DFT results

We ran GGA-PBEsol on CrNbCN [P4/mmm] (+0.8% isotropic strain within the (001) plane) and found that its net moment is 0.0 μB per atom.
When Y3Ag4Al2 [C2/m] is calculated with LDA, the density of states within about 0.2 eV of the Fermi level is 0.646 states/eV per atom.
When ScTiRh$_2$ [P4/mmm] is calculated with PET-OMat-S (machine-learned potential), the lowest optical phonon at the zone centre (negative if imaginary) is 90.02 cm⁻¹.
When Cu$_2$GaScS$_4$ [I-4] is calculated with GGA-PBEsol, the mean electron mass is 0.78 electron masses.
When MgMn$_2$PbO$_6$ [R3] is calculated with MVS, the net moment is 0.6 μB per atom.
When Li3RhO4 [I4/mmm] is calculated with MACE-MPA-0 (machine-learned potential), the lowest optical phonon at the zone centre (negative if imaginary) is -181.9 cm⁻¹.
When Mn4Be3S6Se [R3m] is calculated with r²SCAN, the calculated band gap is 0.6 eV.
We ran HSE06 on BaCoO$_2$ [Cmme] (+1.5% biaxial strain parallel to (010), zero out-of-plane strain) and found that its net moment is 0.0 μB per atom.
When In6AsN5 [P31m] is calculated with r²SCAN, the elastic constant C44 is 42.06 GPa, the Poisson's ratio (Hill average) is 0.321, the Vickers hardness (empirical estimate) is 7.299 GPa, the longitudinal speed of sound in a polycrystal is 5.233 km/s, the transverse speed of sound in a polycrystal is 2.688 km/s and the elastic Debye temperature is 346.9 K.
We ran PET-OMAD-S (machine-learned potential) on ZnGa$_2$SeTe$_3$ [C2] and found that its volume is 28 Å³ per atom.
When Mn$_7$Al$_2$ [P-3m1] is calculated with PBEsol+DMFT, the largest lasting moment of a d shell in the paramagnet is 2.070 μB and the largest instantaneous moment of a d shell is 2.665 μB.
When Ir$_3$Zn$_4$ [R-3m] is calculated with r²SCAN+rVV10, the volume is 15 Å³ per atom.
We ran LDA on CrTe$_5$ [Cmmm] (remark: doubtful: it includes the strain energy of another functional's geometry) and found that its energy of formation is 0.1 eV per atom.
When KMn$_2$F$_7$ [Cmmm] is calculated with r²SCAN, the spin polarisation near the Fermi level is 100 % and the largest spin moment on one atom is 3.446 μB.
When CH6F6N3As [R-3m] (at 1.5 GPa) is calculated with r²SCAN+D3(BJ), the volume is 9 Å³ per atom.
We ran PET-OMat-S (machine-learned potential) on Mg$_2$Hf$_2$Nb [I4/mmm] (remark: doubtful: it relaxed to a cell whose proportions differ from the given one's by over 8%) and found that its lowest optical phonon at the zone centre (negative if imaginary) is 62.30 cm⁻¹.
We ran r²SCAN on Au$_7$AgCuSn$_3$ [Imm2] (uniaxial strain ε = +2.4% along [010]) and found that its volume is 19 Å³ per atom.
We ran HSE06 on Pb$_2$CdSn$_2$S$_5$ [R-3m] (+1% isotropic strain within the (0001) plane) and found that its strain normal to the (0001) plane is -0.991 %.
We ran MEAM (force field) on Cr3Mn4 [I4/mmm] and found that its shear modulus (Hill average) is 64.99 GPa, its Young's modulus (Hill average) is 170.7 GPa, its elastic constant C11 is 233.0 GPa, its elastic constant C12 is 95.64 GPa, its elastic constant C13 is 129.4 GPa and its elastic constant C33 is 195.4 GPa.
When Au$_2$CdGeSe$_2$Te$_2$ [Fmm2] is calculated with HSE06 (remark: doubtful: it includes the strain energy of another functional's geometry), the energy of formation is -0.2 eV per atom.
We ran GGA-PBEsol on HfCo4Zn2Ge [P4/mmm] (remark: without LO-TO splitting) and found that its top optical phonon is 290 cm⁻¹.
When MgTe [F-43m] is calculated with GGA-PBEsol, the lattice constant a is 6.440 Å, the density is 3.777 g/cm³, the mean distance to the nearest neighbour is 2.789 Å, the shortest distance from Te to its first shell of neighbours is 2.789 Å and the longest distance from Te to its first shell of neighbours is 2.789 Å. Measurements on it find a = 6.42 Å (zincblende). Measurements on MgTe (wurtzite, P63mc) find a density of 3.85 g/cm³.
When Cd5SeTe4 [I-4m2] is calculated with r²SCAN, the energy of formation is -0.6 eV per atom.
We ran r²SCAN on Be8CoIrAl2 [P-4m2] (at 3 GPa) and found that its onset of strong absorption (10 per μm) is 1.098 eV, its reflectance at 589 nm is 47.81 %, its refractive index at 589 nm is 4.757, its extinction coefficient at 589 nm is 1.822, its refractive index at 193 nm is 2.091 and its extinction coefficient at 193 nm is 2.590.
When 21H-SiC [P3m1] (-3% biaxial strain in the (0001) plane) is calculated with GGA-PBEsol, the volume is 10 Å³ per atom. Experimentally, unstrained SiC (R3m) has a volume of 10.33 Å³/atom (diffraction).
We ran RPA@PBEsol on CoPtPdCu [F-43m] (remark: doubtful: it includes the strain energy of another functional's geometry) and found that its energy of formation is -0.1 eV per atom.
We ran MACE-MPA-0+D3(BJ) (machine-learned potential) on SnGeSSe3 [P21/m] (+4.5% biaxial strain in the (100) plane) and found that its energy relative to the unstrained cell is 31.54 meV/atom and its mean in-plane stress, positive in tension is 4.324 GPa.
When Nb$_4$InAlC$_2$ [P-6m2] is calculated with LDA, the calculated band gap is 0.0 eV.
When Cd$_5$HgSTe$_5$ [Pmm2] is calculated with Stillinger-Weber (force field) (remark: without LO-TO splitting), the top optical phonon is 352 cm⁻¹.
When SrHfN$_2$O$_8$ [P-3] is calculated with WC, the calculated band gap is 4.0 eV.
We ran rev-vdW-DF2 on LuFe$_2$O$_4$ [R-3m] and found that its volume is 12 Å³ per atom. In the lab, LuFe2O4 (R-3m) shows a volume of 12.34 Å³/atom (diffraction).
When Hf$_8$Ru$_3$Pd [P4/mmm] is calculated with r²SCAN, the lowest optical phonon at the zone centre (negative if imaginary) is 33.87 cm⁻¹.